First-principles data

At the r2SCAN meta-GGA level, Ac₄GeSe₃ [I4/mmm] shows a magnetization M of 0.00 μB per atom.
According to r2SCAN+rVV10, In₆MoO₁₂ [R-3] has a max. AOFM for longitudinal acoustic waves of 0.70 10⁻¹⁵ s³/kg, a maximum Brillouin figure of merit n⁷p²/(ρv) of 59.5 10⁻⁹ m² s/kg, a dn_avg/dP of -1.74 10⁻³ per GPa and a stress-optical constant C_max of 6.22 per TPa.
According to AMSET without the carriers' screening of phonons (r2SCAN's bands fitted to HSE06's, with spin-orbit coupling), Cd2Ge2AsP3 [C2] has a μp at 600 K from AMSET of 126 cm² V⁻¹ s⁻¹, a (S²σ)_max for hole doping (AMSET, T = 600 K) of 28.5 μW/(cm K²), a S (AMSET, p = 10¹⁹ cm⁻³, T = 600 K) of 331 μV K⁻¹, a maximum p-type thermoelectric figure of merit at 600 K (assumed κL) of 0.84, an AMSET hole mobility along the second-best axis at 600 K of 110 cm² V⁻¹ s⁻¹ and an intrinsic hole–polar-phonon scattering rate at 600 K of 30.1 per ps.
According to r2SCAN meta-GGA, C49 TiSi₂ has a product λ⟨ω²⟩ of EPC constant and mean square phonon frequency in r2SCAN, with any SOC correction of 268 meV² and an ω_log (r2SCAN, with any SOC correction) of 32.2 meV.
According to r2SCAN meta-GGA, La₂In₃Sn₃ [P4mm] has an intermediate-to-maximum principal plasma frequency ratio of 1, a solar absorptance αs (flat surface) of 28 %, a visible light transmission (VLT) at 10 nm film thickness of 20 %, a negative of the ratio of the real to the imaginary part of the permittivity at 633 nm of 0.77, a R(633 nm) of 72 % and a ΔR between polarizations at 633 nm of 2 points.
At the r2SCAN meta-GGA level, CaTi(BO₃)₂ [R-3] shows a computed band-gap energy of 3.56 eV.
At the r2SCAN meta-GGA level, Sr5V3O12Cl [P63/m] shows a formation energy per atom of -3.14 eV atom⁻¹.
At the r2SCAN meta-GGA level, NaTaN2 [Fd-3m] shows a ρ_calc of 8.44 g cm⁻³, an energy relative to competing phases of 65 meV per atom and a cohesive energy per atom of 5.70 eV atom⁻¹.
According to r2SCAN+rVV10, AgZnGaTe₃ [I-42d] (temperature: 300) has a maximum directional lattice thermal conductivity at 300 K from the Boltzmann transport equation with r2SCAN of 2.70 W/m-K, an isotope-pure κph at T = 300 K, averaged over directions (BTE, r2SCAN) of 2.51 W/m-K, a fractional four-phonon contribution to the inverse lifetime of heat-carrying phonons at 300 K from Boltzmann transport theory at the r2SCAN level of 21.1 %, a Λ at κ_cum/κL = 0.5 (r2SCAN phonon BTE, 300 K) of 121.8 nm, an aa component of the lattice thermal conductivity tensor at 300 K (BTE with r2SCAN force constants) of 2.70 W/m-K and a κ_lat,b (300 K, BTE, r2SCAN) of 2.70 W/m-K.
At the r2SCAN meta-GGA level, HfNiAu [P-6m2] shows a formation energy per atom of -0.33 eV atom⁻¹.
According to r2SCAN+rVV10, BaCaCl₄ [I4₁/a] has a ρ_calc of 3.04 g cm⁻³, an energy relative to competing phases of 53 meV per atom and a cohesive energy per atom of 4.48 eV atom⁻¹.
In the lab, Zn2SbN3 (alloy, P63mc) shows a band gap of 1.55 eV (film, 4.25 K, near-band-edge photoluminescence). According to HSE06 hybrid DFT, wurtzite-derived Zn2SbN3 [Cmc21] has a computed minimum direct band gap of 1.51 eV.